Computed values

formula & space group & system & functional & result & lab value \\
\hline
manganese telluride & P4/nmm, tetragonal & - & r2SCAN+rVV10 & compression modulus 19 GPa & MnTe (P63/mmc): bulk modulus 54 GPa \\
ScGeSbTe4 & Pnma, orthorhombic & temperature: 300 & r2SCAN meta-GGA & lattice thermal conductivity along the most conductive direction at 300 K (BTE, r2SCAN) 1.96 W m-1 K-1; isotropic average of the lattice thermal conductivity tensor at 300 K without isotopic disorder (phonon Boltzmann equation, r2SCAN meta-GGA) 1.21 W m-1 K-1; r2SCAN BTE 4ph share of heat-carrying phonon scattering at T = 300 K 11.3 %; phonon mean free path at which the normalized cumulative κL reaches 0.5 (BTE with r2SCAN, T = 300 K) 12.9 nm; BTE-calculated LTC along the a axis at 300 K using r2SCAN 0.80 W m-1 K-1; b-axis lattice thermal conductivity at 300 K from the Boltzmann transport equation with r2SCAN 1.96 W m-1 K-1 & - \\
Hg2HfDy & Fm-3m, cubic & - & Meep, on r2SCAN & dense-line contrast of the mask 95.0 %; mask's best-focus shift between two pitches 7.8 nm & - \\
Ti4Gd3SbO14 & P2_1, monoclinic & temperature: 300 & Boltzmann equation in r2SCAN+U & r2SCAN+U average phonon linewidth-to-frequency ratio at 300 K 3.6 %; relative contribution of phonon coherences to the lattice thermal conductivity at 300 K (BTE, r2SCAN+U) 30.97 % & - \\
Sn2InLiP4 & I-4, tetragonal & - & r2SCAN meta-GGA & formation energy -0.3 eV atom⁻¹ & - \\
Co4GaAl3 & Im-3m & - & r2SCAN meta-GGA & theoretical energy gap 0.0 eV & - \\
ordered GeSe0.75S0.25 & R3m, rhombohedral & - & r2SCAN+rVV10 & volume 23 Å³/atom & - \\
InNb6Si & F4_132, cubic & - & linear response in r2SCAN & electron-phonon coupling strength 1.56 & - \\
magnesium antimonide & I4_1/acd, tetragonal & temperature: 300 & r2SCAN meta-GGA & lattice contribution to the c-axis thermal conductivity at 300 K from Boltzmann transport theory at the r2SCAN level 2.48 W m-1 K-1 & Mg3Sb2 (P-3m1): thermal conductivity 1.4 W/(m K) (300 K, lattice part, undoped p-type, approximate) \\
BaHfInP3 & Cmcm & - & r2SCAN meta-GGA & volume 25 Å³/atom & - \\
GaInAg2O4 & P-3m1, trigonal & - & r2SCAN meta-GGA & lattice thermal conductivity along the most conductive direction at 300 K (BTE, r2SCAN) 17.82 W m-1 K-1; ratio of polycrystalline to single-crystal lattice thermal conductivity for 50 nm grains at 300 K in r2SCAN 50 % & - \\
Al2Zn10La & Fmmm, orthorhombic & - & r2SCAN meta-GGA & theoretical energy gap 0.0 eV & - \\
VNbLaBaO6 & C2/m, monoclinic & - & r2SCAN meta-GGA & formation energy -3.2 eV atom⁻¹ & - \\
Re2Pb2O9 & C2/c, monoclinic & - & r2SCAN meta-GGA & formation energy -1.6 eV atom⁻¹ & - \\
Mg4CdZnN4 & P4/mmm & - & r2SCAN meta-GGA & formation energy -0.6 eV atom⁻¹ & - \\
Mg6Ca3Si5 & P4mm, tetragonal & - & r2SCAN meta-GGA & volume 22 Å³/atom & - \\
LaSeS & P2_1/c, monoclinic & - & r2SCAN meta-GGA & compression modulus 72 GPa & - \\
Mg18LuLiSe16S4 & P4/m, tetragonal & (130) slab & r2SCAN+rVV10 & γ_surf 0.5 J m-2 & - \\
ordered Mg0.2Zn0.8O & Imm2, orthorhombic & - & r2SCAN meta-GGA & net spin moment 0.0 μB/atom & - \\
CuAu-ordered Ga0.5Al0.5N & P-4m2, tetragonal & - & an optimally tuned hybrid with spin-orbit coupling & theoretical energy gap 4.7 eV & - \\
Mn3TlRbTe4 & Pbam, orthorhombic & - & r2SCAN+rVV10 & max. atomic moment 4.28 μB; magnetization 0.00 T; energy gain of the FM state over the most stable alternative spin configuration -236 meV per magnetic atom & - \\
calcite-type scandium borate & - & temperature: 300 & r2SCAN meta-GGA & lattice thermal conductivity along the most conductive direction at 300 K (BTE, r2SCAN) 18.35 W m-1 K-1; isotropic average of the lattice thermal conductivity tensor at 300 K without isotopic disorder (phonon Boltzmann equation, r2SCAN meta-GGA) 18.14 W m-1 K-1; r2SCAN BTE 4ph share of heat-carrying phonon scattering at T = 300 K 4.6 %; phonon mean free path at which the normalized cumulative κL reaches 0.5 (BTE with r2SCAN, T = 300 K) 32.6 nm; BTE-calculated LTC along the a axis at 300 K using r2SCAN 18.35 W m-1 K-1; b-axis lattice thermal conductivity at 300 K from the Boltzmann transport equation with r2SCAN 18.35 W m-1 K-1 & thermal conductivity 23 W/(m K) (along c, 300 K, absolute steady-state longitudinal heat flow) \\
GaBiO3 & Cm, monoclinic & - & r2SCAN meta-GGA & static dielectric constant κ 36 & - \\
WO3 & Pnma & - & r2SCAN+rVV10 & G-modulus 59 GPa; Young's modulus (Y) 142 GPa & - \\
Ba2AuP & I41/amd & - & AMSET without the carriers' screening of phonons (r2SCAN's bands fitted to HSE06's, with spin-orbit coupling) & relative contribution of polar optical phonons to hole scattering in the pure crystal at 600 K 96 %; p-type power factor anisotropy at 600 K (AMSET, best-axis peak over worst-axis value at the same doping) 15.4; p-type PF_max (AMSET, best axis, 600 K) 15.1 μW/(cm K²); electrical conductivity σ computed with AMSET for 10¹⁹ cm⁻³ hole doping at 600 K 12 S/cm; AMSET-calculated mobility at 600 K for a hole concentration of 10¹⁹ cm⁻³ 7 cm² V⁻¹ s⁻¹ & - \\
Ag4Ba4Li2K2Po3Te9 & P1, triclinic & - & r2SCAN+rVV10 & volume 31 Å³/atom & - \\
NbInO3 & R-3, rhombohedral & - & HSE06 hybrid DFT & theoretical Eg (direct) 1.67 eV & - \\
In4Rh3Ru & Cmmm, orthorhombic & - & r2SCAN meta-GGA & minimum over directions of the phonon-limited resistivity ρ at 300 K (r2SCAN, with SOC correction if any) 4.09 micro-ohm cm & - \\
rutile-type silica & - & - & GW (G₀W₀@r2SCAN) & theoretical energy gap 9.1 eV & optical gap 8.75 eV (single crystal, 290 K, optical absorption threshold) \\
Pd3Te4 & R-3m & - & r2SCAN+rVV10 & compression modulus 65 GPa & - \\
trirutile magnesium bismuthate & - & temperature: 300, grain: 50 & Boltzmann equation in PET-MAD, on a structure that the potential relaxed and DFT didn't & directionally averaged lattice contribution to the thermal conductivity at 300 K (MLFF + BTE) 13.19 W m-1 K-1; lattice contribution to the thermal conductivity at 300 K, maximum over all directions (Boltzmann transport, machine-learnt potential) 13.66 W m-1 K-1; lattice contribution to the thermal conductivity at 300 K, minimized over direction (Boltzmann equation, ML interatomic potential) 12.24 W m-1 K-1; highest-to-lowest directional ratio of lattice thermal conductivity κl at 300 K obtained by solving the BTE with a machine learning potential (MLP) 1.12; average isotopically pure lattice thermal conductivity at 300 K (BTE, machine-learning potential) 13.23 W m-1 K-1; average phonon broadening relative to mode frequency at 300 K from the BTE with a machine-learning force field 1.25 % & - \\
Y4Si3 & I-43d & - & HSE06 hybrid DFT & net spin moment 0.0 μB/atom & - \\